{"compound": "ordered Mg0.5Zn0.5O", "space_group": "P3m1", "method": "RPBE", "V/N [Å³/atom]": 12.8}
{"compound": "BiGe2InTe5", "space_group": "P3m1", "method": "rev-vdW-DF2", "V/N [Å³/atom]": 30.1}
{"compound": "Ge2CO6", "space_group": "C222", "method": "MACE-MPA-0 (machine-learned potential)", "V/N [Å³/atom]": 13.4}
{"compound": "CoPtNi6Si8", "space_group": "Pm", "method": "GFN1-xTB (tight binding)", "remark": "doubtful: it relaxed to a cell whose proportions differ from the given one's by over 8%", "V/N [Å³/atom]": 13.9}
{"compound": "Mn3BN3", "space_group": "P4/mmm", "method": "DFT-PBEsol", "V/N [Å³/atom]": 8.4}
{"compound": "body-centered cubic columbium", "method": "MEAM (force field)", "V/N [Å³/atom]": 18.0, "lab value": "volume = 18.07 Å³/atom (diffraction)"}
{"compound": "orthorhombic lanthanum lutetium oxide", "system": "+1.6% biaxial strain in the (010) plane", "method": "DFT-PBEsol", "V/N [Å³/atom]": 14.6}
{"compound": "Bi4O4SeTe", "space_group": "C2/m", "method": "MACE-MPA-0 (machine-learned potential)", "V/N [Å³/atom]": 19.8}
{"compound": "rocksalt germanium(II) selenide", "space_group": "Fm-3m", "system": "+3% biaxial strain in the (001) plane", "method": "revPBE", "V/N [Å³/atom]": 25.6, "lab value": "unstrained GeSe (Pnma): volume = 22.91 Å³/atom (diffraction)"}
{"compound": "ordered Ge0.5Sn0.5O2", "space_group": "P21", "method": "DFT-PBE", "V/N [Å³/atom]": 19.7}
{"compound": "lead ferrotantalate", "space_group": "P4/mmm", "method": "DFT (r2SCAN)", "remark": "not the ground state; doubtful", "V/N [Å³/atom]": 12.8}
{"compound": "CuGaAsBr", "space_group": "I212121", "system": "-1.5% uniaxial strain along [100]", "method": "PW91", "V/N [Å³/atom]": 25.0}
{"compound": "wurtzite aluminium antimonide", "space_group": "P63mc", "system": "-2.4% biaxial strain in the (11-20) plane", "method": "MACE-MPA-0 (machine-learned potential)", "V/N [Å³/atom]": 29.1, "lab value": "unstrained AlSb (F-43m): volume = 28.86 Å³/atom (diffraction)"}
{"compound": "NbZr3O8", "space_group": "P-4m2", "system": "at 4.5 GPa", "method": "DFT-PBEsol", "V/N [Å³/atom]": 10.7}
{"compound": "CdInAlO4", "space_group": "Imma", "system": "+3% biaxial strain in the (001) plane", "method": "DFT-PBE", "V/N [Å³/atom]": 12.8}
{"compound": "BiSbSe3", "space_group": "P21/m", "method": "PET-OMAD-S+D3(BJ) (machine-learned potential)", "V/N [Å³/atom]": 25.7}
{"compound": "CuMnO2", "space_group": "P-1", "system": "-1.2% biaxial strain in the (100) plane", "method": "DFT-PBEsol", "V/N [Å³/atom]": 11.0, "lab value": "unstrained CuMnO2 (C2/m): volume = 11.38 Å³/atom (diffraction)"}
{"compound": "CsRbFCl", "space_group": "P4mm", "system": "+0.5% uniaxial strain along [110]", "method": "DFT-PBE", "V/N [Å³/atom]": 35.7}
{"compound": "V2Nb3Ta2C7", "space_group": "R3m", "system": "-3% uniaxial strain along [0001]", "method": "DFT-PBEsol", "V/N [Å³/atom]": 10.2}
{"compound": "ordered GaP0.5As0.5", "space_group": "Cmm2", "system": "-2% uniaxial strain along [100]", "method": "DFT-PBEsol", "V/N [Å³/atom]": 21.1}
{"compound": "Ti3Sn3N8", "space_group": "P-6", "method": "DFT-PBEsol", "remark": "doubtful", "V/N [Å³/atom]": 15.2}
{"compound": "tetragonal lanthanum orthovanadate", "system": "+3% biaxial strain in the (100) plane", "method": "PET-OMat-S (machine-learned potential)", "V/N [Å³/atom]": 16.3, "lab value": "unstrained LaVO4 (P21/c): volume = 13.91 Å³/atom (diffraction)"}
{"compound": "ordered Ga0.2Al0.8P", "space_group": "Imm2", "system": "at 1.5 GPa", "method": "SCAN", "V/N [Å³/atom]": 20.1}
{"compound": "spinel cadmium indium oxide", "system": "+0.5% uniaxial strain along [110]", "method": "WC", "V/N [Å³/atom]": 14.2, "lab value": "unstrained CdIn2O4 (Fd-3m): volume = 13.75 Å³/atom (diffraction)"}
{"compound": "LiScS2", "space_group": "R-3m", "method": "DFT-PBEsol", "V/N [Å³/atom]": 17.3}
{"compound": "Pt5CoSi2Ge", "space_group": "Pm", "system": "+2% biaxial strain in the (001) plane", "method": "DFT-PBEsol", "V/N [Å³/atom]": 14.3}
{"compound": "HfO2", "space_group": "P42/nmc", "method": "DFT-PBE", "V/N [Å³/atom]": 11.3, "lab value": "HfO2 (P21/c): volume = 11.53 Å³/atom (diffraction)"}
{"compound": "ScBiAl2O6", "space_group": "R3", "system": "-0.8% uniaxial strain along [0001]", "method": "DFT-PBE", "V/N [Å³/atom]": 10.7}
{"compound": "cubic strontium titanium trioxide", "system": "+2% biaxial strain in the (001) plane", "method": "DFT-PBEsol", "V/N [Å³/atom]": 12.2, "lab value": "unstrained SrTiO3 (Pm-3m): volume = 11.91 Å³/atom (diffraction)"}
{"compound": "TiRuO3", "space_group": "R3c", "system": "-1% biaxial strain in the (0001) plane", "method": "MACE-MPA-0 (machine-learned potential)", "V/N [Å³/atom]": 10.4}
{"compound": "ordered Hf0.25Ti0.75O2", "space_group": "P2", "system": "-1% uniaxial strain along [001]", "method": "DFT-PBEsol", "V/N [Å³/atom]": 10.6}
{"compound": "Zr3GeO8", "space_group": "Pmmm", "system": "+3% uniaxial strain along [010]", "method": "DFT-PBE", "V/N [Å³/atom]": 12.6, "lab value": "unstrained Zr3GeO8 (I-42m): volume = 10.91 Å³/atom (diffraction)"}